Calculated properties

Compound & Space group & Case & Theory & Remark & Result & experimental value \\
\hline
Ag$_{2}$Fe$_{3}$O$_{2}$F$_{7}$ & No. 46 & - & r²SCAN+U & - & maximum atomic magnetic moment μ$_{max}$ 3.85 μ_B; E(lowest non-FM order) − E(FM) -236 meV per magnetic atom & - \\
LuAgSe$_{2}$ & No. 164 & - & r²SCAN+rVV10 & - & net magnetization 0.00 μB per atom & - \\
ZrCo$_{6}$Ge$_{6}$ & No. 191 & - & DFT (r2SCAN) & - & formation energy per atom -0.18 eV/atom & - \\
CuMn2Sn2O6(OH)4 & P21/c & - & PBE0 & - & calculated band gap 4.03 eV & - \\
K$_{3}$InAs$_{2}$ & No. 72 & - & r²SCAN+rVV10 & - & modulus of rigidity 10 GPa; elastic modulus 25 GPa & - \\
2H-WSe2 & P63/mmc & - & r²SCAN+D4 & - & formation energy per atom -0.62 eV/atom & formation enthalpy = -185.5 kJ/mol, or -0.6409 eV/atom (powder, 298.15 K, fluorine combustion calorimetry) \\
LiMnAs & No. 129 & - & hybrid DFT (HSE06) & - & formation energy per atom -0.74 eV/atom & - \\
Rb$_{2}$CrH$_{4}$ & No. 123 & - & DFT (r2SCAN) & - & calculated band gap 1.75 eV & - \\
Lu$_{2}$MgHfO$_{6}$ & No. 146 & - & DFT (r2SCAN) & - & density 8.65 g cm⁻³; cohesive energy 6.98 eV/atom & - \\
FeCr$_{4}$VS$_{8}$ & No. 10 & - & hybrid DFT (HSE06) & - & maximum atomic magnetic moment μ$_{max}$ 3.50 μ_B; μ_0M_s 0.00 T; E(lowest non-FM order) − E(FM) -49 meV per magnetic atom & - \\
Lu2AgTaO6 & R3 & - & r²SCANh & - & calculated band gap 4.23 eV & - \\
NaAlH$_{4}$ & No. 5 & - & DFT (PBE) & - & modulus of rigidity 6 GPa; elastic modulus 16 GPa & - \\
CrV$_{2}$O$_{6}$ & No. 136 & - & DFT (r2SCAN) & - & formation energy per atom -2.51 eV/atom & - \\
ZnCrSe2 & I-42d & - & DFT (PBE) & - & density 4.76 g cm⁻³; energy above the convex hull of competing phases 190 meV atom⁻¹; cohesive energy 3.01 eV/atom; N(E$_{F}$) 0.44 per eV per atom & - \\
Co$_{6}$IrPd & No. 225 & - & DFT (PBE) & - & volume per atom 12.1 Å3/atom & - \\
FeOsF$_{8}$ & No. 12 & - & r²SCAN+U & - & formation energy per atom -2.13 eV/atom & - \\
CaNiCo$_{3}$O$_{8}$ & No. 166 & - & r²SCAN+U & - & calculated band gap 0.60 eV & - \\
C$_{2}$N$_{2}$S$_{3}$ & No. 62 & - & r²SCAN+D4 & - & density 1.85 g cm⁻³; energy above the convex hull of competing phases 452 meV atom⁻¹ & - \\
NaCdAs & No. 129 & - & DFT (PBE) & - & formation energy per atom -0.37 eV/atom & - \\
CrOF & P21/c & - & r²SCAN+U & - & net magnetization 0.00 μB per atom & - \\
Sr2Os2O7 & Imm2 & - & DFT (r2SCAN) & - & density 7.67 g cm⁻³; energy above the convex hull of competing phases -5 meV atom⁻¹; cohesive energy 5.60 eV/atom & - \\
KSrRu$_{4}$As$_{4}$ & No. 123 & - & DFT (r2SCAN) & - & modulus of rigidity 32 GPa; elastic modulus 82 GPa & - \\
Mn$_{4}$Ir$_{7}$Ge$_{6}$ & No. 229 & - & DFT (r2SCAN) & the magnetic order is undecided & net magnetization 1.09 μB per atom & - \\
NaInZr$_{2}$O$_{6}$ & No. 148 & - & r²SCAN+rVV10 & - & calculated smallest direct gap 4.71 eV & - \\
CrCl & P4/nmm & - & r²SCAN+U & - & net magnetization 0.00 μB per atom & - \\
CsSnI$_{3}$ & No. 63 & no spin & r²SCAN+rVV10 & - & density 4.81 g cm⁻³; cohesive energy 2.78 eV/atom & - \\
K$_{2}$CN$_{2}$ & No. 12 & - & r²SCAN+rVV10 & - & volume per atom 17.5 Å3/atom & - \\
NaMn$_{3}$O$_{6}$ & No. 1 & - & DFT (PBE) & - & net magnetization 0.50 μB per atom & - \\
MnSbSe$_{2}$I & No. 12 & - & DFT (PBE) & - & calculated band gap 0.76 eV & - \\
Sr$_{2}$LaInSe$_{4}$ & No. 65 & - & r²SCAN+rVV10 & - & calculated band gap 1.14 eV & - \\
RbSn$_{2}$Cl$_{5}$ & No. 140 & - & DFT (r2SCAN) & - & volume per atom 29.6 Å3/atom & - \\
β-ZrNCl & - & - & hybrid DFT (HSE06) & - & calculated band gap 2.84 eV & band gap = 2.5 eV \\